Simulation summary

- tetragonal Pb2CsBr5: r²SCAN+D3 a 8.473 Å, unit cell dimension c 15.141 Å; vs experiment: a = 8.493, c = 15.179 Å (layered tetragonal, single crystal, 300 K, single-crystal XRD)
- CeRu4Sb12 (Im-3): HSE06+D3 E_form -0.55 eV/atom
- MnP-type iridium monosilicide: SCAN V/N 13.9 Å3/atom; vs experiment: volume = 13.99 Å³/atom (diffraction)
- perovskite YTiO3 (Pnma): BEEF-vdW E_form -3.24 eV/atom
- hexagonal Cs2W3O12Te (#173): LDA isotropic shear modulus 34.3 GPa, isotropic Young's modulus 88.2 GPa, orientation-averaged Poisson's ratio 0.287, elastic constant C11 183 GPa, elastic constant C12 68.1 GPa, elastic constant C13 37.4 GPa
- α-bismuth telluride, geometry optimized at the r²SCAN+rVV10 level: mBJ calculated energy band gap 0.78 eV; vs experiment: band gap = 0.15 eV (rhombohedral tetradymite, spectroscopy)
- tetragonal holmium phosphate (#141): PBEsol (remark: 4f levels left out) calculated minimum direct band gap 6.05 eV
- ErBiW2O9 (Pnma): r²SCANh V/N 13.5 Å3/atom; vs experiment: volume = 13.79 Å³/atom (293 K, diffraction)
- Pb5(PO4)3Cl (P63/m): r²SCAN V/N 15.2 Å3/atom; vs experiment: volume = 15.14 Å³/atom (diffraction)
- orthorhombic ZrLa2S5 (#62): HSE06+D3 E_form -2.35 eV/atom
- monoclinic lithium azide (#12): r²SCANh V/N 10.7 Å3/atom
- K2SiO3 (P21/c): HSE06 (remark: it relaxed far from the starting structure) a 6.265 Å, unit-cell edge length b 13.208 Å, unit cell dimension c 15.779 Å, β angle 108.14 °
- orthorhombic lanthanum ferrite (#62): vdW-DF3-opt2 V/N 11.4 Å3/atom; vs experiment: volume = 12.11 Å³/atom (diffraction)
- hexagonal cadmium sulfide: r²SCAN+rVV10 highest Γ-point phonon frequency including LO-TO splitting 299 cm^-1; vs experiment: zone-centre LO phonon = 305 cm⁻¹ (bulk value, Raman)
- tetragonal IrEuGe3 (#107): r²SCAN+rVV10 isotropic shear modulus 49.7 GPa, isotropic Young's modulus 129 GPa, orientation-averaged Poisson's ratio 0.298, elastic constant C11 183 GPa, elastic constant C12 54.2 GPa, elastic constant C13 76.4 GPa
- orthorhombic NaGe3P3 (#26), r2SCAN-optimized structure: GLLB-SC calculated energy band gap 1.94 eV; vs experiment: optical gap = 2.06 eV (at an unstated temperature, by diffuse reflectance)